First-principles data

PBEsol predicts that SrLaGaO4 in I4mm (-0.5% biaxial strain in the (100) plane) has a theoretical band gap of 3.25 eV. PBE predicts that Hf5Zr2N7 in C2/m, monoclinic has a formation energy of -1.71 eV per atom. r2SCAN gives ZrWN2 in P3m1, trigonal a volume of 11.1 Å³ per atom. In the lab, SrHfO3 (Pnma) shows a band gap of 6.1 eV (film, spectroscopic ellipsometry). HSE06 predicts that cubic strontium hafnate in Pm-3m, cubic has a theoretical smallest direct gap of 5.681 eV. When CsAu3Se2 (P-3m1) is measured, the volume is 29.64 Å³/atom (diffraction). RPBE gives CsAu3Se2 in P-3m1, trigonal a volume of 38.7 Å³ per atom. PBE gives TiSn3S8 in R-3m, rhombohedral a formation energy of -0.56 eV per atom. SevenNet-0 (machine-learned potential) predicts that PbSb2O6-type nickel antimonate has a shear modulus (Hill average) of 56.98 GPa, a Young's modulus (Hill average) of 148.2 GPa, an elastic constant C11 of 267.8 GPa, an elastic constant C12 of 134.2 GPa, an elastic constant C13 of 67.79 GPa and an elastic constant C33 of 136.0 GPa. PBEsol predicts that TiTa6 in R-3, rhombohedral (+2.25% biaxial strain parallel to (0001), zero out-of-plane strain) has a density of states within about 0.2 eV of the Fermi level of 1.573 states/eV per atom and a mean in-plane stress, positive in tension of 8.498 GPa. When SiC (3C, F-43m) is measured, the smallest direct gap is 6.0 eV (298 K). PBE0@PBE gives moissanite-6H (silicon carbide) a theoretical smallest direct gap of 4.793 eV. r2SCAN gives Zn7S6Se in Imm2, orthorhombic (-0.5% (001) biaxial strain) a hole mass (harmonic mean over directions) of 0.452 m_e, an energy relative to the unstrained cell of 0.331 meV/atom and a mean in-plane stress, positive in tension of -0.452 GPa. PBEsol gives VSiO4 in I41md a mean electron effective mass of 1.76 electron masses. rev-vdW-DF2 predicts that Ge3Sn2C3 in P3m1 (at 4 GPa) has a lattice constant a of 2.958 Å, a lattice constant c of 16.32 Å, a density of 6.599 g/cm³, a mean distance to the nearest neighbour of 2.041 Å, a shortest distance from Sn to its first shell of neighbours of 2.201 Å and a longest distance from Sn to its first shell of neighbours of 2.958 Å. WC predicts that TaAgO3 in Pm-3m has a formation energy of 0.39 eV per atom. PET-OMAD-S (machine-learned potential) gives fluorite-type LaH2 in Fm-3m (+1.5% uniaxial strain along [001], other dimensions held) (remark: without LO-TO splitting) a highest zone-center phonon frequency of 768 cm⁻¹. PBEsol predicts that SnGeO4 in Cmmm (+1.5% shear strain between [100] and [001]) (remark: without LO-TO splitting) has a highest zone-center phonon frequency of 775 cm⁻¹. optB88-vdW gives ordered Sc0.5In0.5N in R-3m, rhombohedral a theoretical band gap of 1.84 eV. Stillinger-Weber (force field) gives Zn3S2Se in C222 (-2.4% uniaxial strain along [010]) (remark: doubtful: it relaxed to a cell whose proportions differ from the given one's by over 8%) a volume of 19.3 Å³ per atom. PBE predicts that a sheet of VOCl has a net magnetic moment of 0.67 μB per atom. SevenNet-l3i5 (machine-learned potential) predicts that ScTaS2 in P-3m1 (+1.5% biaxial strain in the (11-20) plane) has an energy relative to the unstrained cell of 5.572 meV/atom and a mean in-plane stress, positive in tension of 3.603 GPa. PBE gives barium monosilicide in Cmcm, orthorhombic (pressurized to 1 GPa) a density of states within about 0.2 eV of the Fermi level of 0.316 states/eV per atom. PBEsol predicts that an isolated sheet of CaH2O2 has a theoretical smallest direct gap of 3.746 eV. Measurements on TiP (P63/mmc) find a density of 4.08 g/cm³ (crystal or theoretical maximum density). PBEsol predicts that titanium phosphide in Fm-3m, cubic (initially C2/m) has a density of 4.361 g/cm³, a mean distance to the nearest neighbour of 2.467 Å, a lattice constant a of 4.933 Å and a shortest distance from Ti to another atom of 2.467 Å. PBE gives PbSi2N4 in P21/m, monoclinic a mean electron effective mass of 0.43 electron masses. PBE predicts that NaScBi2As2 in Pmm2 (remark: doubtful) has a density of states at the Fermi level of 0.427 states/eV per atom.